Within DFT (PBEsol), the (110) surface of tetragonal SiS2 in I-42d (7.6 Å film) is found to have a surface energy of 0.70 J/m².
When bulk TiO2 (rutile, P42/mnm) is measured, the band gap is 3.1 eV (bulk). The (001) surface of rutile TiO2 in P42/mnm (5.9 Å film) was studied in hybrid DFT (HSE06), where its calculated band gap equals 4.31 eV.
Within DFT (PBE), a nanosheet of SnGe3S4Se4 (remark: doubtful) is found to have an electron affinity of 5.46 eV.
In-site Ga (Ga_In) (6-fold site) in Ni2In3 in P-3m1 (1 in 18) was studied in PET-MAD-S 1.6 (machine-learned potential), where its substitution energy equals -0.20 eV.
Within DFT (PBE), the (010) facet of wolframite-type magnesium tungstate in P2/c (17.3 Å film) is found to have a mean distance to the nearest neighbour of 1.876 Å, a distance between the film's outermost nuclei of 15.88 Å and a shortest distance between two atoms of 1.791 Å.
Within DFT (PBE), Ge2SiN4 in R3m is found to have a static dielectric constant of 15.6.
Within DFT (PBE), the (10-10) facet of Pd5Ni in P-3m1 (9.6 Å film) is found to have a work function of 4.93 eV.
Within rSCAN, Cl-site S (S_Cl) in a sheet of yttrium monochloride (25% S) (remark: doubtful) is found to have a work function of 3.90 eV.
Within DFT (PBEsol), As-site Te (Te_As) in CuPt-ordered Ga2PAs in R3m (1 in 7) (remark: doubtful) is found to have a substitution energy of 1.13 eV.
The (11-20) facet of Li4CaMgSi2 in R3m (4.5 Å film) was studied in r2SCAN+D4 (remark: doubtful: it includes the strain energy of another functional's geometry), where its surface energy equals 0.73 J/m².
The (110) facet of fluorite-type PtGa2 in Fm-3m (10.5 Å film) was studied in DFT (PBEsol), where its surface energy equals 1.17 J/m².
SnGeSi2O8 in Immm was studied in HSE06@PBE, where its calculated widest gap near the Fermi level equals 4.516 eV and its calculated gap between filled and empty levels equals 4.516 eV.
CaPd2As2 in I4/mmm was studied in DFT (LDA), where its density of states within about 0.2 eV of the Fermi level equals 0.362 states/eV per atom.
Within DFT (PBEsol), In4Sb3As in P-43m is found to have a density of 5.652 g/cm³, a mean distance to the nearest neighbour of 2.731 Å, a lattice constant a of 6.417 Å, a mean distance from Sb to its 4 nearest neighbours of 2.812 Å and a mean distance from As to its 4 nearest neighbours of 2.683 Å.
Ga-site Sn (Sn_Ga) in GaAlAs2 in Pmn21 (1 in 8) was studied in AM05 (remark: doubtful: it includes the strain energy of another functional's geometry), where its substitution energy equals 1.51 eV.
Within DFT (r2SCAN), the (100) facet of SrAuSi3 in I4mm (8.8 Å film) is found to have a mean distance to the nearest neighbour of 2.602 Å, a distance between the film's outermost nuclei of 6.834 Å and a shortest distance between two atoms of 2.419 Å.
HfZrTi2O8 in Cm was studied in MACE-MPA-0+D3(BJ) (machine-learned potential), where its formation energy equals -3.40 eV per atom.
The (11-20) facet of Nb2CN in P3m1 (4.9 Å film) was studied in DFT (PBEsol), where its surface energy equals 1.58 J/m².
Cs2CdHgCl6 in Fm-3m was studied in DFT (LDA) (remark: doubtful: the cell is unstable against strain in DFT), where its shear modulus (Hill average) equals 14.22 GPa, its Young's modulus (Hill average) equals 38.40 GPa, its Poisson's ratio (Hill average) equals 0.350, its longitudinal speed of sound in a polycrystal equals 3.575 km/s, its transverse speed of sound in a polycrystal equals 1.718 km/s and its elastic Debye temperature equals 191.0 K.
Experimentally, YZn (Pm-3m) has a volume of 22.90 Å³/atom (diffraction). B2 YZn in Pm-3m was studied in PET-MAD-S 1.6 (machine-learned potential), where its volume equals 22.7 Å³ per atom.
Within DFT (PBEsol), a sheet of AlGa5Se3S3 (remark: doubtful) is found to have an ionization energy of 5.57 eV.
The (010) facet of TiIrO4 in P21/c (9.2 Å film) was studied in PW91, where its density of states within about 0.2 eV of the Fermi level equals 0.458 states/eV per atom.
Within MS2, the (100) facet of In2Al3As5 in Imm2 (6.2 Å film) is found to have a calculated band gap of 0.52 eV.
Neutral Ga on the In site (Ga_In) in In2GaAlO6 in P-6m2 (30-atom cell) was studied in DFT (PBE), where its mean outward shift of the defect site's first shell of neighbours equals -0.130 Å and its largest shift of a host atom equals 0.131 Å.
Within DFT (PBE), a sheet of NiPSeS2 (remark: not the ground state; doubtful) is found to have a work function of 5.08 eV.
The (110) surface of Mg2SSe in P4/mmm (13.3 Å film) was studied in DFT (LDA) (remark: doubtful: it includes the strain energy of another functional's geometry), where its surface energy equals 0.56 J/m².
The (010) facet of In2BrI in Amm2 (11.6 Å film) was studied in DFT (r2SCAN), where its ionization energy equals 5.02 eV.
The (001) facet of Sr2PdO3 in Immm (19.1 Å film) was studied in MACE-MPA-0 (machine-learned potential), where its surface energy equals 0.65 J/m².
Within SevenNet-0 (machine-learned potential), the (010) facet of TaTiO4 in Cmmm (6.8 Å film) is found to have a surface energy of 0.51 J/m².
The (100) surface of Ni3Fe in Pmmn (6.0 Å film) was studied in PW91 (remark: doubtful: it includes the strain energy of another functional's geometry), where its surface energy equals 2.22 J/m².
Ga2Al3P4As in Cm was studied in HSE06@PBE, where its calculated smallest direct gap equals 2.684 eV.
A sheet of Ge2SbBiS5 in P3m1 (2 layers) was studied in DFT (LDA), where its calculated band gap equals 0.51 eV.